Experimentally, Cu3BiS3 (P212121) has a highest zone-centre phonon of 331 cm⁻¹ (film, Raman). r²SCAN+D3 gives wittichenite (Cu3BiS3) (remark: without LO-TO splitting) a highest-frequency Γ mode without LO–TO splitting of 361 1/cm.
As measured, CoSb3 (Im-3) has a highest zone-centre phonon of 275 cm⁻¹ (skutterudite, infrared-active Fu mode, far-infrared reflection). PBE+D3 gives skutterudite CoSb3 (remark: without LO-TO splitting) a highest-frequency Γ mode without LO–TO splitting of 278 1/cm.
Experimentally, NaNO2 (Imm2) has a highest zone-centre phonon of 1327 cm⁻¹ (powder, Raman). DFT-LDA gives NaNO2 (Imm2) (remark: without LO-TO splitting) a highest-frequency Γ mode without LO–TO splitting of 1368 1/cm.
As measured, CuCl (F-43m) has a highest zone-centre phonon of 166 cm⁻¹ (4.2 K, inelastic neutron scattering). DFT (PBE) predicts that zinc-blende CuCl (F-43m) (remark: without LO-TO splitting) has a highest-frequency Γ mode without LO–TO splitting of 132 1/cm.
When CoKF3 (Pm-3m) is measured, the highest zone-centre phonon is 422.9 cm⁻¹ (infrared reflectivity fit). B3LYP gives cubic perovskite CoKF3 (remark: without LO-TO splitting) a highest-frequency Γ mode without LO–TO splitting of 399 1/cm.
Experiment gives AgBr (Fm-3m) a highest zone-centre phonon of 79 cm⁻¹ (290 K, far-infrared reflection). rVV10 gives rock salt AgBr (remark: without LO-TO splitting) a highest-frequency Γ mode without LO–TO splitting of 84 1/cm.
PBE0 predicts that Mg3Al2Si3O12 (Ia-3d) (remark: without LO-TO splitting) has a highest-frequency Γ mode without LO–TO splitting of 1075 1/cm.
Experiment gives TiO2 (I41/amd) a highest zone-centre phonon of 639 cm⁻¹ (anatase, powder, Raman). MS2 gives anatase (TiO2) (remark: without LO-TO splitting) a highest-frequency Γ mode without LO–TO splitting of 633 1/cm.